Calculated properties

1. ZrSiC2 in P3m1, +1.2% uniaxial strain along [11-20]: r²SCAN calculated energy gap 1.20 eV
2. Zr-Nb-Mo compound ZrNbMo$_2$ in Fm-3m: r²SCAN direction-averaged Drude plasma frequency 8.063 eV, ⟨ρλ⟩ (orientational average) 5.356 10⁻¹⁶ Ω m², VRH Poisson's ratio 0.417, polycrystalline longitudinal sound velocity 5.074 km/s, v$_t$ (polycrystal) 1.910 km/s, elastic-constant Debye temperature T$_D$ 248.6 K
3. hexagonal lanthanum oxysulfide, under biaxial strain of +1.5% in the (0001) plane: GGA-PBE directionally averaged hole effective mass (harmonic mean) 1.848 m0
4. CaCl2 in Fm-3m: rSCAN conduction-band effective mass 0.78 m0
5. strontium subnitride (Sr$_2$N) in R-3m: MACE-MPA-0 (machine-learned potential) volume per atom 29.8 Å³/atom
6. zinc-blende AlAs in F-43m, +0.75% biaxial strain in the (110) plane: r2SCAN+D3(BJ) softest optical mode frequency at q = 0 (negative if unstable) 358.4 cm^-1
7. InTe in Fm-3m: GGA-PBEsol electron-phonon resistivity at 300 K 18.0 micro-ohm cm
8. rock-salt sodium hydride, P = 3 GPa: GGA-PBE shear modulus (VRH average) 24.36 GPa, VRH Young's modulus 59.03 GPa, C$_{11}$ 66.94 GPa, C$_{12}$ 17.69 GPa, C$_{44}$ 24.19 GPa
9. B2 MgY in Pm-3m: MEAM (force field) (remark: without LO-TO splitting) top zone-centre optical mode 159 cm^-1
10. MgCd$_2$S$_3$ (magnesium cadmium sulfide) in P3m1: GGA-PBEsol volume per atom 24.0 Å³/atom
11. ScAs in Fm-3m, on the lattice of ScP: r²SCAN electron-phonon resistivity at 300 K 11.8 micro-ohm cm; vs measured: unstrained ScAs (Fm-3m): resistivity = 219 μΩ cm (powder, 300 K, four-lead)
12. Na-Li-Bi compound NaLi$_2$Bi in Fm-3m: r²SCAN conduction-band effective mass 0.26 m0